Computed values

orthorhombic Nb2GeSe(100) [Imm2, orthorhombic], 3.4 Å thick film by DFT-PBE → surface energy 1.3 J/m²
trigonal Cu2GaAl2(11-20) [P3m1, trigonal], 6.2 Å thick film by rev-vdW-DF2 (remark: doubtful: it includes the strain energy of another functional's geometry) → surface energy 1.0 J/m²
orthorhombic Ba7Ga4As9 [Pmmn, orthorhombic], substitutional silicon impurity at the arsenic site (Si(As)) (site 5 of 5), 1-in-18 replacement by DFT-PBE (remark: doubtful) → density of states within about 0.4 eV of the Fermi level 0.163 states/eV per atom
rhombohedral Sb2Se3, two-dimensional (2D) nanosheet, number of layers: 3 by DFT (LDA) → electron affinity 5.0 eV [measured: Sb2Se3 (Pnma): electron affinity 4.15 eV]
monoclinic Ag2As2S3Te3 [Cm, monoclinic] by DFT-PBEsol → lattice constant a 11.59 Å, lattice constant b 7.558 Å, lattice constant c 6.443 Å, density 5.718 g/cm³, mean distance to the nearest neighbour 2.419 Å, β of the conventional cell 119.6 °
rock-salt NaBr [Fm-3m], (001) surface, 5.9 Å film by DFT-PBEsol → ionization potential 6.5 eV
Sr2Pb2BiAs2Cl3 [Cm] by DFT-PBE → mean distance from As to its 6 nearest neighbours 3.066 Å, mean distance from Bi to its 6 nearest neighbours 3.335 Å
FeSeS [Pmn21], (100) surface, 5.2 Å film by MACE-MPA-0 (machine-learned potential) → surface energy 1.0 J/m²
trigonal Ga5AlN3P3 [P3m1, trigonal], substitutional carbon impurity at the nitrogen site (C(N)) (next to 4 Ga), 1-in-12 replacement by PBE+D3(BJ) → calculated gap between filled and empty levels 0.000 eV
RbNiFeAs2 [I-4m2], (100) surface, 7.6 Å film by DFT (LDA) (remark: doubtful) → work function 3.9 eV
AlSb [F-43m], (110) surface, 17.4 Å film by SCAN → ionization potential 5.0 eV [measured: ionisation energy 5.22 eV ((110) face)]
PtPdNi2Ge4 [Pm] by DFT-PBEsol → formation energy -0.4 eV per atom
cubic Cu3Ru [Pm-3m, cubic] by DFT-r2SCAN → density of states within about 0.4 eV of the Fermi level 0.904 states/eV per atom
monoclinic Fe2Ni3Al5 [C2/m, monoclinic] by DFT-PBEsol → density of states within about 0.2 eV of the Fermi level 0.504 states/eV per atom
SrCaCu2Sb2 [P-3m1], (11-20) surface, 4.5 Å film by DFT-PBE → electron affinity 3.0 eV
orthorhombic AlIn2GaAs2P2 [Cmm2, orthorhombic] by DFT (LDA) (remark: doubtful: it includes the strain energy of another functional's geometry) → energy of mixing from AlIn2GaAs4 and AlIn2GaP4 in the P-42m structure 5.902 meV/atom